Calculations on Rb4MoSeS3 (space group R3m) with DFT-PBE (remark: doubtful) yield a mean electron mass of 1.00 electron masses.
With DFT-PBE, we obtain for the neutral point defect Vac_Sb in ordered Cu2Sb0.5As0.5 (space group #99) (periodic cell with 24 atoms) a density of states within about 0.4 eV of the Fermi level of 0.343 states/eV per atom.
With DFT-r2SCAN, we obtain for Ni4AgCuSn2 (space group #166) a density of states within about 0.4 eV of the Fermi level of 0.549 states/eV per atom.
Calculations on the point defect Al_As (next to 3 Nb and 2 Ta) in TaNb2MoAs8 (space group #8) (4.17% Al-doped) with DFT-PBEsol yield a lattice constant a of 13.57 Å, a lattice constant b of 3.341 Å, a lattice constant c of 9.310 Å, a mean distance from the doped site to its 5 nearest neighbours of 2.800 Å and a change in volume per atom of 0.080 %.
Calculations on InSe (space group #160) with PBE+D4 yield a volume of 29.5 Å³ per atom.
With DFT-r2SCAN, we obtain for LiC (space group #71) a lattice constant a of 3.606 Å, a lattice constant b of 4.815 Å, a lattice constant c of 5.345 Å, a density of 1.357 g/cm³, a mean distance to the nearest neighbour of 1.725 Å and a shortest distance between two atoms of 1.252 Å. Experiment gives it a = 3.652, b = 4.831, c = 5.434 Å (diffraction, on the paper's own axes) and a density of 1.31 g/cm³ (orthorhombic, X-ray).
Calculations on the point defect Sb_Sn in Cu2ZnSnS4 (space group #82) (1 out of 4) with DFT (LDA) (remark: doubtful: it includes the strain energy of another functional's geometry) yield a substitution energy of 1.26 eV.
Calculations on Ba4ZrTiSn2O12 (space group #139) with DFT-r2SCAN yield an energy of mixing from Ba2TiSnO6 and Ba2ZrSnO6 in the P4/mmm structure of -2.476 meV/atom.
Calculations on the point defect N_O (next to 3 In and 1 Zn) in CdZnIn4O8 (space group #216) (6.25% N-doped) with DFT-PBEsol yield a calculated widest gap near the Fermi level of 0.430 eV and a calculated gap between filled and empty levels of 0.000 eV.
Calculations on the ordered InP0.5As0.5(11-20) surface (space group #160) (thickness t = 4.3 Å) with PW91 yield an ionization potential of 5.30 eV.
With MACE-MPA-0 (machine-learned potential), we obtain for the (100) surface of LaScTe (space group P4/nmm) (8.9 Å film) a surface energy of 0.73 J/m².
With HSEsol, we obtain for the GeSi5(010) surface (space group #44) (d_slab = 11.6 Å, hydrogen termination) an ionization potential of 5.00 eV.
Calculations on an atomically thin sheet of Ge6TeS5 with PW91 yield an energy of mixing from GeTe and GeS as such sheets of 14.62 meV/atom.
With DFT-r2SCAN, we obtain for the neutral point defect Vac_O (site 3 of 3) in Si2GeO6 (space group #5) (54-atom cell, chemical potentials of the pure elements) a defect formation energy of 5.58 eV.
Calculations on the neutral point defect Vac_Li (site 2 of 3) in Li5SbO5 (space group #12) (periodic cell with 33 atoms) with DFT-PBE yield a mean outward shift of the defect site's first shell of neighbours of 0.129 Å and a largest shift of a host atom of 0.184 Å.
Calculations on a neutral Ge vacancy (site 4 of 6) in Sn5SiGe6 (space group P3m1) (36-atom cell) with DFT-PBEsol (remark: doubtful) yield a net spin moment of the cell of 0.007 μB.
Calculations on ordered Cd0.4Zn0.6O (space group #8) with DFT-PBEsol yield a volume of 13.4 Å³ per atom.
With DFT-PBEsol, we obtain for the CuAl3(111) surface (space group #221) (thickness t = 9.1 Å) a work function of 4.12 eV.
Calculations on La2AlGaO6 (space group #148) with MACE-MPA-0+D3(BJ) (machine-learned potential) (remark: doubtful: the cell and its end members may not have kept one structure) yield an energy of mixing from LaGaO3 and LaAlO3 in the R-3c structure of 3.217 meV/atom.
With Tersoff (force field), we obtain for diamond (C) a volume of 5.7 Å³ per atom. Measurements on C (Fd-3m) find a volume of 5.67 Å³/atom (303 K, diffraction).
Calculations on a neutral C vacancy in Si3C (space group P-4m2) (under +1.2% of biaxial strain in the (001) plane, 32-atom cell) with DFT-PBEsol yield a mean outward shift of the defect site's first shell of neighbours of -0.040 Å and a largest shift of a host atom of 0.362 Å.
With DFT-PBEsol, we obtain for the (0001) surface of α-quartz GeO2 (space group P3221) (5.7 Å film) an ionization potential of 8.16 eV.
With DFT-r2SCAN, we obtain for the ZnPb(110) surface (space group #221) (thickness t = 10.4 Å) a density of states within about 0.2 eV of the Fermi level of 0.422 states/eV per atom.
Calculations on the (010) surface of TiNiGe (space group Pnma) (5.6 Å film) with DFT-PBEsol yield a surface energy of 2.46 J/m².